Simulation summary

Ag₃AsS₄ [Pmn2₁]
functional: r2SCAN
energy of the cheapest swap of two unlike atoms: 2.63 eV

CaLaNi₄ [P6₃mc], (101̄0) surface plane, non-spin-polarized
functional: r2SCAN
work function: 2.71 eV

B₄AsP₃ [P4̄3m], (211) surface plane
functional: r2SCAN
remark: may be polar
surface energy: 2.27 J/m²

YSbTe [I4/mmm], face: (0 0 1)
functional: r2SCAN+rVV10
share of the equilibrium shape on {001}: 32 %

LiLa2Mg3 [P4332], ion: H, by: interstitial
functional: the learned potential PET-MAD (on structures that it relaxed and DFT didn't)
migration barrier for interstitial H, by a learned potential: 0.17 eV
migration barrier for interstitial H in all three directions, by a learned potential: 0.17 eV

1T-PtS₂
functional: HSE06
computed least direct gap: 1.68 eV

Ca₂ZnO₂Br₂ [I4/mmm]
functional: r2SCAN+rVV10
formation energy: -2.37 eV per atom

Li3AgTe2 [Cmcm]
functional: r2SCAN
net magnetic moment: 0.00 μB per atom

Na₂Ti₂As₂H [I4/mmm]
functional: r2SCAN+rVV10
volume: 17.3 Å³ per atom

Pb₃V₂O₈Cl₂ [P2/c]
functional: r2SCAN+rVV10
density: 7.01 g/cm³
energy above competing phases: 66 meV/atom
cohesive energy: 4.84 eV/atom

CsNi₂S₄ [R3̄m]
functional: PBE
formation energy: -0.48 eV per atom

BaSiH2 [Pnma]
functional: r2SCAN+rVV10
density: 3.87 g/cm³
energy above competing phases: 22 meV/atom
cohesive energy: 3.40 eV/atom
states at Fermi level: 0.05 per eV per atom

WGa₄ [Im3̄m], (211) surface plane
functional: r2SCAN
surface energy: 1.67 J/m²

scheelite-type HfSiO₄ [I4₁/a]
functional: r2SCAN
net magnetic moment: 0.00 μB per atom

threefold F beside Ti in HfO2 at Δμ(O) = −3 eV
functional: VASP (PBEsol, Makov-Payne)
remark: Fermi level 2 eV below the conduction edge
formation energy: -0.683 eV

Ca₂(PF₆)₂ClF [P1̄]
functional: PBEsol ΔSCF, scaled to measurement
energy of Ce³⁺'s lowest 4f-5d absorption: 4.43 eV
energy of Ce³⁺'s 5d-4f emission: 4.26 eV

ZnAl₂S₄ [P2₁]
functional: r2SCAN
density: 2.78 g/cm³
energy above competing phases: 58 meV/atom
cohesive energy: 4.07 eV/atom
experiment: ZnAl2S4 (wurtzite, P63mc): density 2.65 g/cm³

SiC: 4H-SiC with 2 C and 3 O added, in charge state −1, structure 61dc9d
functional: our DFT code (PBEsol)
energy from the start: 0.42 eV

GaN: GaN with 1 C and 3 F added, in charge state −1, structure 75c2be
functional: r2SCAN
energy from the start: -2.48 eV

EuF₃ [P6₃/mmc]
functional: r2SCAN
formation energy: -3.97 eV per atom
experiment: EuF3 (Pnma): formation enthalpy -1571 kJ/mol (298 K)

Nb-doped WSe₂ (10^20.7 cm⁻³) grown at 1100 °C with an anion share of 0.7
functional: HSE06 defect energies in mass action
log10 of the holes per cm³: 20.70
log10 of the solubility per cm³: 21.03
supersaturation: -0.228 eV

HfReSi2 [Pbam], (110) surface
functional: RPBE
adsorption energy of N by RPBE: -1.71 eV
adsorption energy of O by RPBE: -1.90 eV
adsorption energy of N less that of O by RPBE: 0.20 eV

LaY₂Pt [Pnma], interstitial H (Hᵢ)
functional: r2SCAN
binding energy of one added H atom: 0.95 eV
volume that one added H atom takes up: 2.7 Å³
change of the cell's net moment with one H atom added: -1.91 μB

PtSe [R3̄m]
functional: the learned potential PET-MAD, at its own relaxed structure and not DFT's
volume in a learned potential, at its own relaxed structure: 20.11 Å³ per atom
formation energy in a learned potential, at its own relaxed structures: -0.337 eV per atom
energy above rivals in a learned potential, at its own relaxed structures: 60 meV per atom